IrNbMo2 [P42/mmc, no. 131]; DFT-PBEsol; formation enthalpy: -0.20 eV atom⁻¹
PtPd5Ge3 [Amm2, no. 38]; DFT (LDA); formation enthalpy: -0.56 eV atom⁻¹
Ir10WTa [C2/m, no. 12]; r2SCAN+rVV10; formation enthalpy: -0.35 eV atom⁻¹
Pt6AlGe [I-42m]; DFT-HSE06; formation enthalpy: -0.66 eV atom⁻¹
AlNi4Pt2Ge5 [I4/mmm, no. 139]; PET-OMat-S (machine-learned potential); formation enthalpy: -0.16 eV atom⁻¹
TaZrSe2Te2 [P3m1, no. 156]; r2SCAN+rVV10; formation enthalpy: -0.94 eV atom⁻¹
Sn5GeC4 [Imm2, no. 44]; AM05; formation enthalpy: 0.79 eV atom⁻¹
Lu2CaS3 [P-3m1, no. 164]; DFT-HSE06 (remark: doubtful: it includes the strain energy of another functional's geometry); formation enthalpy: -2.10 eV atom⁻¹
Au2K3Br [P4/mmm, no. 123]; DFT-r2SCAN; formation enthalpy: -0.88 eV atom⁻¹
RhZrHf4 [P4/mmm, no. 123]; AM05 (remark: doubtful: it includes the strain energy of another functional's geometry); formation enthalpy: -0.27 eV atom⁻¹
IrCuSiS4 [Imma, no. 74]; r2SCAN+D3(BJ); formation enthalpy: -0.74 eV atom⁻¹
Sn2SrSbAs [C2/m, no. 12]; vdW-DF-cx; formation enthalpy: -0.52 eV atom⁻¹
KTlTeSe4 [Cm]; DFT-r2SCAN; formation enthalpy: -0.48 eV atom⁻¹
Al2NbTi3N2 [P3m1, no. 156]; DFT-HSE06 (remark: doubtful: it includes the strain energy of another functional's geometry); formation enthalpy: -1.17 eV atom⁻¹
Sn2Hg2As3Sb [C2, no. 5]; DFT-HSE06; formation enthalpy: -0.05 eV atom⁻¹
AlHg2AgS4 [I-42m, no. 121]; DFT-HSE06; formation enthalpy: -0.57 eV atom⁻¹
In3Al4SbAs6 [Cm]; N12; formation enthalpy: -0.20 eV atom⁻¹
Ca2InGaN2 [P4mm]; DFT (LDA); formation enthalpy: -0.89 eV atom⁻¹
HgCuAgSiS4 [I-4, no. 82]; DFT-HSE06; formation enthalpy: -0.48 eV atom⁻¹
Al2Mg2O5 [Ima2, no. 46]; DFT-r2SCAN; formation enthalpy: -3.05 eV atom⁻¹
Cs3KRb2Au3I3 [Cm]; DFT (LDA) (remark: doubtful: it includes the strain energy of another functional's geometry); formation enthalpy: -0.88 eV atom⁻¹
Pb5S4Te [C2/m, no. 12]; DFT-HSE06; formation enthalpy: -0.53 eV atom⁻¹
InCuPtMg [F-43m, no. 216]; DFT-HSE06; formation enthalpy: -0.54 eV atom⁻¹
RbCl (rubidium chloride) [P63/mmc, no. 194]; BLYP; formation enthalpy: -2.18 eV atom⁻¹; vs measured: RbCl (Fm-3m): formation enthalpy -430.5 kJ/mol, or -2.231 eV/atom (298 K, thermochemical table)
TiSnHf2O8 [Cmm2, no. 35]; DFT-PBEsol; formation enthalpy: -2.94 eV atom⁻¹
HgZnMg4O6 [C2/m, no. 12]; DFT (LDA); formation enthalpy: -2.16 eV atom⁻¹
LiNbTe2 [P63/mmc]; optB88-vdW; formation enthalpy: -0.68 eV atom⁻¹
Pt3TeSe5 [P3m1]; DFT (LDA) (remark: doubtful: it includes the strain energy of another functional's geometry); formation enthalpy: -0.38 eV atom⁻¹
TaZrSi2Te2 [Imma, no. 74]; DFT (LDA) (remark: doubtful: it includes the strain energy of another functional's geometry); formation enthalpy: -0.63 eV atom⁻¹
Pt4S2SeOTe4 [Cm]; DFT (LDA) (remark: doubtful: it includes the strain energy of another functional's geometry); formation enthalpy: -0.39 eV atom⁻¹
Zr2YN3 [P-3m1, no. 164]; RPA@r2SCAN (remark: doubtful: it includes the strain energy of another functional's geometry); formation enthalpy: -1.88 eV atom⁻¹
AuCa2Sb [Fm-3m, no. 225]; DFT-r2SCAN; formation enthalpy: -1.02 eV atom⁻¹